First-principles data

compound, space group, theory, result, expt.
lithium carbodiimide, I4/mmm, HSE06, calculated Eg (direct) 4.87 eV; density ρ 1.54 g cm⁻³; E_hull (compound itself excluded from the hull) -326 meV atom⁻¹, density 1.51 g/cm³ (tetragonal)
cadmium tetraphosphide, P2₁/c, HSE06, calculated Eg (direct) 1.21 eV, band gap 0.91 eV
K₂Hg₅Cl₁₂, F4̄3m, HSE06, calculated Eg (direct) 2.54 eV; calculated Eg (with SOC) 2.45 eV, -
CsAu₃S₂, P6₃/mmc, HSEsol, calculated Eg (direct) 2.08 eV; calculated Eg (with SOC) 1.92 eV; density ρ 6.46 g cm⁻³; E_hull (compound itself excluded from the hull) 35 meV atom⁻¹, -
cubic perovskite CsHgF₃, Pm3̄m, HSE06, calculated Eg (direct) 4.85 eV, -
RbCuI₄, P4₂/m, HSE06, calculated Eg (direct) 1.80 eV, -
strontium orthoplumbate, Pbam, HSE06, calculated Eg (direct) 2.84 eV, "band gap 1.75 eV (orthorhombic Pbam, powder, 300 K, UV-Vis diffuse reflectance)"
Cs₂NiO₂, I4/mmm, r²SCAN, calculated Eg (direct) 2.22 eV, -
Ba2AuBi, Fm-3m, HSE06, calculated Eg (direct) 1.16 eV, -
RbCuGe₂S₅, P222₁, HSE06, calculated Eg (direct) 2.65 eV, -
V2O5, Cc, HSE06, calculated Eg (direct) 4.34 eV, "V2O5 (Pmmn): smallest direct gap 2.3 eV (powder, diffuse reflectance)"
CuBe₂AlSe₄, I4̄, HSE06, calculated Eg (direct) 3.01 eV, -
Ag2SiP2, I-42d, HSE06, calculated Eg (direct) 0.70 eV; density ρ 5.52 g cm⁻³; E_hull (compound itself excluded from the hull) -33 meV atom⁻¹, -
Y2Th4O11, Cm, r²SCAN, calculated Eg (direct) 4.25 eV, -
Cs₂ScGaBr₆, Fm3̄m, r²SCAN+rVV10, calculated Eg (direct) 2.56 eV, -
LuBi₃O₄Se₂, Amm2, HSE06+D3, calculated Eg (direct) 2.63 eV; density ρ 9.90 g cm⁻³; E_hull (compound itself excluded from the hull) 53 meV atom⁻¹, -